Calculated properties

* NiPt5Fe2 [I4/mmm], -3.6% biaxial strain in the (001) plane: r2SCAN+rVV10 average volume per atom 13.6 A^3/atom
* Mo2VTa2 [#166]: optB88-vdW average volume per atom 16.2 A^3/atom
* Pt3Rh [#221]: GGA-PBEsol average volume per atom 14.6 A^3/atom
* HgLiAgSiTe4 [#82]: GGA-PBEsol average volume per atom 30.0 A^3/atom
* CdSn2S2Se [#156]: LDA average volume per atom 22.7 A^3/atom
* CdGe3C2 [P3m1], at 5 GPa: WC average volume per atom 15.7 A^3/atom
* AgAuSb4 [#10]: r²SCAN average volume per atom 25.2 A^3/atom
* inverse perovskite SnLa3N: r²SCAN average volume per atom 26.7 A^3/atom
* AuPtPd2 [#123]: LDA average volume per atom 14.9 A^3/atom
* zincblende SiGe [#216], +1% uniaxial strain along [110]: Tersoff (force field) average volume per atom 21.4 A^3/atom
* delafossite CoPdO2, +0.8% biaxial strain in the (10-10) plane: optB88-vdW average volume per atom 10.7 A^3/atom
* Ag2ZnPt [#99]: r²SCAN average volume per atom 15.8 A^3/atom
* titanium monoselenide [#62]: MACE-MPA-0 (machine-learned potential) average volume per atom 17.6 A^3/atom [measured: volume 17.56 Å³/atom (diffraction)]
* zinc sulfide [#156], -1% biaxial strain in the (10-10) plane: HSE average volume per atom 19.7 A^3/atom [measured: unstrained ZnS (4-layer polytype, P63mc): volume 19.81 Å³/atom (diffraction)]
* SnSc2As [#166]: GGA-PBEsol average volume per atom 22.0 A^3/atom
* Ag8Ga [I4/mmm]: r²SCAN average volume per atom 17.1 A^3/atom